Calculated properties

LaSi2TaO8 (I-4m2) by PBEsol => lattice constant a 6.868 Å, lattice constant c 5.979 Å
MoW2Si6 (Fmmm) by PBEsol => lattice constant a 4.523 Å, lattice constant b 7.814 Å, lattice constant c 13.57 Å, density 8.757 g/cm³, mean distance to the nearest neighbour 2.589 Å, shortest distance between two atoms 2.582 Å
GeO2 (germania), (001) film, ca. 11 Å thick by PBE => lattice constant a 5.078 Å, lattice constant b 5.078 Å, mean distance to the nearest neighbour 1.739 Å, height between the outermost atoms 10.57 Å
SnCdSb2 (R3m), Bi_Sn, 1-in-7 replacement by PBEsol => lattice constant a 4.645 Å, lattice constant c 22.25 Å, mean distance from the doped site to its 4 nearest neighbours 3.035 Å, change in volume per atom 0.882 %
CdMgS2 (P3m1) by PBE => lattice constant a 4.123 Å, lattice constant c 6.674 Å, density 3.395 g/cm³, mean distance to the nearest neighbour 2.494 Å, shortest distance between two atoms 2.469 Å
sphalerite-type cadmium selenide, As_Se, 1-in-16 replacement by r2SCAN => lattice constant a 6.134 Å, mean distance from the doped site to its 4 nearest neighbours 2.588 Å, change in volume per atom -0.176 %
WNbS2Se2 (P3m1), Sb_Se (next to 3 Nb), 1-in-8 replacement by PBE+D3(BJ) => lattice constant a 3.247 Å, lattice constant c 12.68 Å, mean distance from the doped site to its 3 nearest neighbours 2.954 Å, change in volume per atom 0.437 %
Ga3N2As (P3m1) by r2SCAN => lattice constant a 3.435 Å, lattice constant c 8.672 Å
GeSi2O6 (C2), H_O (site 2 of 3), 16.7% H doping by PBE => lattice constant a 9.881 Å, lattice constant b 5.029 Å, lattice constant c 5.961 Å, mean distance from the doped site to its 2 nearest neighbours 2.012 Å, change in volume per atom 15.97 %
Pt2GeSi (Pmn21) by PBE => lattice constant a 3.661 Å, lattice constant b 5.802 Å, lattice constant c 6.071 Å, density 12.64 g/cm³, mean distance to the nearest neighbour 2.479 Å, mean distance from Pt to its 6 nearest neighbours 2.578 Å
Sn2TiZrS8 (P3m1), P_S (site 8 of 8), 12.5% P doping by PBE+D3(BJ) => lattice constant a 3.598 Å, lattice constant c 22.45 Å, mean distance from the doped site to its 3 nearest neighbours 2.488 Å, change in volume per atom -1.101 %
ZnNaAs (P4/nmm), (001) biaxial strain, ε∥ = +2.25% by PBEsol => lattice constant a 4.217 Å, lattice constant c 6.941 Å; vs experiment: unstrained ZnNaAs (C38, P4/nmm): a = 4.176, c = 7.088 Å
Al3In2Sb5 (P1) by PBE => lattice constant a 4.511 Å, lattice constant b 4.512 Å, lattice constant c 18.62 Å
CsAs4F13 (I-4) by PBEsol => lattice constant a 9.571 Å, lattice constant c 6.692 Å; vs experiment: a = 9.568, c = 6.726 Å (200 K, diffraction)
Ge2SiN4 (R3m) by PBEsol => lattice constant a 5.710 Å, lattice constant c 13.97 Å
MnNbC (Pnc2), P_C (next to 2 Mn and 4 Nb), 1-in-8 replacement by PBEsol => lattice constant a 5.208 Å, lattice constant b 4.631 Å, lattice constant c 6.045 Å, mean distance from the doped site to its 6 nearest neighbours 2.302 Å, change in volume per atom 4.679 %
K2SBr3I3 (R3m) by PBEsol => lattice constant a 7.575 Å, lattice constant c 18.21 Å, density 4.022 g/cm³, mean distance to the nearest neighbour 2.824 Å, mean distance from K to its 12 nearest neighbours 3.766 Å
SnSiGe2 (I-42d) by PBE => lattice constant a 5.907 Å, lattice constant c 11.72 Å, density 4.745 g/cm³, mean distance to the nearest neighbour 2.499 Å, shortest distance between two atoms other than H 2.442 Å
Ga6As5Sb (R3) by r2SCAN => lattice constant a 7.012 Å, lattice constant c 20.04 Å
corundum-type indium(III) oxide (R-3c) by PBEsol => lattice constant a 5.501 Å, lattice constant c 14.50 Å, density 7.280 g/cm³, mean distance to the nearest neighbour 2.125 Å, shortest distance between two atoms 2.125 Å; vs experiment: a = 5.487, c = 14.51 Å (α, corundum), density 7.31 g/cm³ (corundum type, calculated from cell)
Ge2Si3 (C2/m), B substituting for Si (site 2 of 3), 5.56% B by PBE => lattice constant a 12.98 Å, lattice constant b 3.889 Å, lattice constant c 9.572 Å, mean distance from the doped site to its 4 nearest neighbours 2.099 Å, change in volume per atom -3.103 %
BiSbTe3 (P-1) by PBE+D3(BJ) => lattice constant a 4.322 Å, lattice constant b 7.497 Å, lattice constant c 10.46 Å
CaNi4PbSi2 (P-6m2) by PBEsol => lattice constant a 3.895 Å, lattice constant c 9.457 Å
Zr3S2Se4 (P-3m1), P_S, 1-in-8 replacement by r2SCAN+D3(BJ) => lattice constant a 3.751 Å, lattice constant c 18.02 Å, mean distance from the doped site to its 3 nearest neighbours 2.559 Å, change in volume per atom -0.909 %
orthorhombic ruthenium diboride by r2SCAN => lattice constant a 2.871 Å, lattice constant b 4.646 Å, lattice constant c 4.040 Å; vs experiment: a = 2.865 Å (neutron powder diffraction, on the paper's own axes)
HfTaO4 (P4/mmm) by PBEsol => lattice constant a 3.557 Å, lattice constant c 4.944 Å, density 11.24 g/cm³, mean distance to the nearest neighbour 2.153 Å, shortest distance between two atoms 2.147 Å
VTl3Se4 (I-43m) by PBEsol => lattice constant a 7.648 Å
KFe2As2 (I4/mmm), Zn substituting for Fe, 1 in 10 by PBEsol => lattice constant a 3.733 Å, lattice constant c 13.78 Å, mean distance from the doped site to its 4 nearest neighbours 2.462 Å, change in volume per atom 1.760 %
SnPdCu2 (P21/m) by r2SCAN => lattice constant a 4.799 Å, lattice constant b 4.450 Å, lattice constant c 5.535 Å, density 9.898 g/cm³, mean distance to the nearest neighbour 2.621 Å, β of the conventional cell 91.27 °
AlMg (Fd-3m) by PBEsol => lattice constant a 8.486 Å, density 2.230 g/cm³, mean distance to the nearest neighbour 3.000 Å, shortest distance between two atoms 3.000 Å
2H beta-gallium(II) selenide by PBE+D3(BJ) => lattice constant a 3.770 Å, lattice constant c 15.98 Å, density 5.019 g/cm³, mean distance to the nearest neighbour 2.460 Å, mean spacing of the layers 7.992 Å; vs experiment: a = 3.75 Å (β), density 5.03 g/cm³ (hexagonal)
MoWTi2Si4 (Pmm2) by PBEsol => lattice constant a 3.043 Å, lattice constant b 8.014 Å, lattice constant c 4.699 Å